First-principles data

InRu3Ta2 (space group P4/mmm)
functional: HSE06
remark: without LO-TO splitting
top zone-centre optical mode: 219 cm-1

Be2Cd3Se2Te3 (space group R3m)
functional: PBEsol
remark: without LO-TO splitting
top zone-centre optical mode: 489 cm-1

B3 CaTe
functional: HSE06
remark: without LO-TO splitting
top zone-centre optical mode: 176 cm-1

RhNaS2 (space group P-3m1)
functional: PET-MAD-S 1.6 (machine-learned potential)
remark: without LO-TO splitting
top zone-centre optical mode: 331 cm-1

Ru4NbMoTi2 (space group P4/mmm)
functional: MACE-MPA-0 (machine-learned potential)
remark: without LO-TO splitting
top zone-centre optical mode: 259 cm-1

kotulskite (PdTe) (space group P63/mmc), (10-10) plane strained biaxially by -1.2%
functional: r²SCAN
remark: without LO-TO splitting
top zone-centre optical mode: 179 cm-1

IrAgCuAl (space group F-43m)
functional: PBEsol
remark: without LO-TO splitting
top zone-centre optical mode: 283 cm-1

Zn2GeO4 (space group Cmmm), on the lattice of Zn2SnO4
functional: PBE0
remark: without LO-TO splitting
top zone-centre optical mode: 661 cm-1
experimental value: unstrained Zn2GeO4 (R-3): highest zone-centre phonon = 802 cm⁻¹ (micro-Raman)

GaAu2Y3 (space group P4/mmm)
functional: HSE06
remark: without LO-TO splitting
top zone-centre optical mode: 173 cm-1

CsI2 (space group C2/m)
functional: r²SCAN
remark: without LO-TO splitting
top zone-centre optical mode: 155 cm-1

PdKCsC2 (space group P3m1), at the lattice parameters of RbKPdC2
functional: LDA
remark: without LO-TO splitting
top zone-centre optical mode: 1887 cm-1

coloradoite (HgTe)
functional: LDA
remark: without LO-TO splitting
top zone-centre optical mode: 119 cm-1
experimental value: HgTe (zinc blende, F-43m): highest zone-centre phonon = 116 cm⁻¹ (film, 1.5 K, resonant Raman scattering)

BaEu4Mg (space group P4/mmm)
functional: PBEsol
remark: without LO-TO splitting
top zone-centre optical mode: 185 cm-1

AgCuIn (space group I4mm)
functional: r²SCAN
remark: doubtful: it relaxed to a cell whose proportions differ from the given one's by over 8%; without LO-TO splitting
top zone-centre optical mode: 146 cm-1

rock-salt SnAs (space group Fm-3m), under an applied pressure of 3 GPa
functional: PBEsol
remark: without LO-TO splitting
top zone-centre optical mode: 113 cm-1

InSrO6I (space group P312)
functional: r2SCAN+D3(BJ)-ATM
remark: without LO-TO splitting
top zone-centre optical mode: 703 cm-1

GaCaSr (space group P4/nmm)
functional: PBEsol
remark: without LO-TO splitting
top zone-centre optical mode: 210 cm-1

AsOF (space group P-1), under an applied pressure of 8 GPa
functional: r2SCAN+D3(BJ)
remark: doubtful; without LO-TO splitting
top zone-centre optical mode: 707 cm-1

SnZnAuZr (space group Pmmm)
functional: PET-OMat-S (machine-learned potential)
remark: without LO-TO splitting
top zone-centre optical mode: 206 cm-1

Hg3Mg4S6Se (space group R3m), under an applied pressure of 1 GPa
functional: PET-OMat-S (machine-learned potential)
remark: without LO-TO splitting
top zone-centre optical mode: 377 cm-1

LaBaS2F (space group P4/nmm)
functional: PBEsol+D3(BJ)
remark: without LO-TO splitting
top zone-centre optical mode: 378 cm-1

CrN2 (space group P-6m2)
functional: r²SCAN
remark: without LO-TO splitting
top zone-centre optical mode: 1158 cm-1

Al5InAs3Sb3 (space group P3m1), (11-20) plane strained biaxially by -1.5%
functional: r²SCAN
remark: without LO-TO splitting
top zone-centre optical mode: 382 cm-1

thortveitite-type Sc2Ge2O7, (100) plane strained biaxially by -0.75%
functional: MACE-MPA-0+D3(BJ) (machine-learned potential)
remark: without LO-TO splitting
top zone-centre optical mode: 948 cm-1